First-principles data

Within r2SCAN, Hf3ZrO8 [I-42m] (+2% biaxial strain in the (001) plane, other dimensions held) (remark: without LO-TO splitting) is found to have a highest zone-center phonon of 684 cm-1.
Within PET-OMAD-S (machine-learned potential), Mg2Zn4Se5Te [Cm] (remark: without LO-TO splitting) is found to have a highest zone-center phonon of 304 cm-1.
Within PET-OMat-S (machine-learned potential), tetragonal La$_2$Ni$_4$GaAl$_3$ [P$\bar{4}$m2] (remark: without LO-TO splitting) is found to have a highest zone-center phonon of 314 cm-1.
monoclinic BaVI$_4$ [P2/m] was studied in PET-OMat-S+D3(BJ) (machine-learned potential) (remark: without LO-TO splitting), where its highest zone-center phonon equals 181 cm-1.
Within SevenNet-0 (machine-learned potential), Nb6NiGa [Pm-3] (remark: without LO-TO splitting) is found to have a highest zone-center phonon of 202 cm-1.
Within PBEsol, CsBe4P3 [P4/mmm] (remark: without LO-TO splitting) is found to have a highest zone-center phonon of 609 cm-1.
Within SevenNet-l3i5 (machine-learned potential), trigonal Nb$_2$Co$_4$Al$_3$ [P$\bar{3}$m1] (remark: without LO-TO splitting) is found to have a highest zone-center phonon of 330 cm-1.
Within PBEsol, cubic ZnTiF$_6$ [Fm$\bar{3}$m] (remark: without LO-TO splitting) is found to have a highest zone-center phonon of 673 cm-1.
trigonal Al$_3$NP$_2$ [P3m1] was studied in WC (remark: without LO-TO splitting), where its highest zone-center phonon equals 666 cm-1.
Within PET-OMat-S (machine-learned potential), tetragonal ordered IrGa$_{0.2}$Al$_{0.8}$ [P4/mmm] (remark: without LO-TO splitting) is found to have a highest zone-center phonon of 404 cm-1.
Within PBEsol, orthorhombic LaFeCuAl$_5$ [Imm2] (remark: without LO-TO splitting) is found to have a highest zone-center phonon of 431 cm-1.
Ta4CoRh [F-43m] was studied in HSE06 (remark: not the ground state; doubtful; without LO-TO splitting), where its highest zone-center phonon equals 329 cm-1.
Within HSE06, orthorhombic CoZn [Pmmn] (remark: doubtful: it relaxed to a cell whose proportions differ from the given one's by over 8%; without LO-TO splitting) is found to have a highest zone-center phonon of 237 cm-1.
Sr2IrO4 [P2/m] was studied in PBEsol (remark: without LO-TO splitting), where its highest zone-center phonon equals 588 cm-1. Measurements on Sr2IrO4 (layered perovskite (Ruddlesden-Popper n=1), I41/acd) find a highest zone-centre phonon of 693 cm⁻¹ (single crystal, 50 K, Raman scattering).
Ca8Rh [Fm-3m] was studied in HISS (remark: without LO-TO splitting), where its highest zone-center phonon equals 208 cm-1.
Within PBEsol, rhombohedral Y$_5$O [R$\bar{3}$m] (remark: without LO-TO splitting) is found to have a highest zone-center phonon of 337 cm-1.